Computed values

Crystal, Symmetry, System, Functional, Remark, Result, expt.
tetragonal TiPtSr2O6, #87, (100) facet, r2SCAN, -, ionization potential 5.70 eV, -
tetragonal FeCaSi, #129, -, r2SCAN, -, largest local moment 2.56 μ_B; μ_0M_s 0.00 T; absolute DOS spin polarization at EF 0.00 %; E(lowest non-FM order) − E(FM) -152 meV per magnetic atom, -
Ba3Nb2S7, I4/mmm, -, r2SCAN, -, net magnetic moment μ 0.00 μB/atom, -
triclinic VZn8Cd16Mg7Se32, #1, -, r2SCAN+rVV10, -, average volume per atom 26.1 A^3/atom, -
rhombohedral Mg3TeO6, #148, -, r2SCAN+rVV10, -, ΔHf -2.39 eV per atom, -
orthorhombic ordered ZrI1.5Br0.5, #31, (001) facet, r2SCAN, -, γ_surf 0.03 J/m², -
tetragonal Ga2ScTh2, #127, (301) facet, r2SCAN, -, γ_surf 1.44 J/m², -
orthorhombic InY2, #62, (001) facet, r2SCAN, perhaps lowered by a distortion, γ_surf 1.15 J/m², -
δ-MoN, #186, (10-10) facet, r2SCAN+rVV10, -, γ_surf 2.69 J/m², -
hexagonal Sn2Fe6Si, #189, -, r2SCAN, -, bulk elastic modulus 117 GPa, -
CaTaO2N, Pnma, -, r2SCAN, -, G-modulus 119 GPa; Young's modulus E 297 GPa, -
Mn2Co3Si, P63/mmc, -, r2SCAN, -, largest local moment 3.73 μ_B; μ_0M_s 1.99 T; absolute DOS spin polarization at EF 48 %; E(lowest non-FM order) − E(FM) 53.1 meV per magnetic atom, -
hexagonal PbSe2, #186, -, vdW-DF-cx, -, density ρ 7.76 g/cm^3; energy relative to competing phases 274 meV atom⁻¹; total DOS at the Fermi energy 0.56 per eV per atom, -
monoclinic ordered AgInTe0.875SeS0.125, #5, -, HSEsol, -, average volume per atom 29.3 A^3/atom, -
monoclinic TiMn2Se4, #8, -, r2SCAN, -, density ρ 5.33 g/cm^3; energy relative to competing phases 47 meV atom⁻¹; E_coh per atom 4.08 eV per atom; total DOS at the Fermi energy 0.10 per eV per atom, -
orthorhombic InZn2PN4, #31, -, HSE06, -, theoretical direct gap Eg^dir 2.83 eV; theoretical band gap with SOC 2.82 eV, -
tetragonal CuHfGe2, #129, -, r2SCAN+rVV10, -, density ρ 10.07 g/cm^3; energy relative to competing phases -15 meV atom⁻¹; E_coh per atom 5.18 eV per atom; total DOS at the Fermi energy 0.37 per eV per atom, -
Y3Ru2Hg, P4/mmm, -, r2SCAN, -, bulk elastic modulus 94 GPa, -
orthorhombic NiMnP2, #26, -, r2SCAN+rVV10, -, density ρ 6.12 g/cm^3; energy relative to competing phases 47 meV atom⁻¹; E_coh per atom 4.38 eV per atom; total DOS at the Fermi energy 0.37 per eV per atom, -
orthorhombic Bi2SeS2, #62, -, HSE06, -, theoretical band gap 1.46 eV, -
orthorhombic BiLa3Se6, #36, -, r2SCAN+rVV10, -, average volume per atom 30.5 A^3/atom, -
SrErAuTe3, Cmcm, -, HSE06, 4f levels left out, theoretical band gap 1.23 eV, -
tetragonal Al4Ag8Pr, #139, (100) facet, r2SCAN, -, γ_surf 1.13 J/m², -
monoclinic Y3GeN2, #12, (51-1) facet, r2SCAN, -, γ_surf 1.04 J/m², -
monoclinic Al3Pd7, #12, -, r2SCAN, -, average volume per atom 14.4 A^3/atom, -
rutile SnO2, #136, -, r2SCAN, -, average volume per atom 12.1 A^3/atom, volume 11.92 Å³/atom (diffraction)
C49 HfGe2, -, (010) facet, r2SCAN, -, E_vac − EF 4.28 eV, -
lead-tin yellow type I (SnPb2O4), #135, -, r2SCAN, -, average volume per atom 17.6 A^3/atom, -
wurtzite-derived WZn3N4, -, "temperature: 300, doping: 20", scattering in proportion to the density of states in r2SCAN with spin-orbit coupling, -, "n-type Seebeck coefficient S (n = 10²⁰ cm⁻³, T = 300 K, scattering rate ∝ DOS) -116 uV/K; Seebeck coefficient α at 300 K for 10²⁰ cm⁻³ hole doping with relaxation time τ ∝ 1/DOS 107 uV/K", -
tetragonal CuAg3S2, #88, -, r2SCANh, -, ΔHf -0.19 eV per atom, -
orthorhombic Hg2CuTe3, #44, -, r2SCAN, -, ΔHf -0.14 eV per atom, -
orthorhombic GaYN2, #26, -, r2SCAN, -, average volume per atom 14.4 A^3/atom, -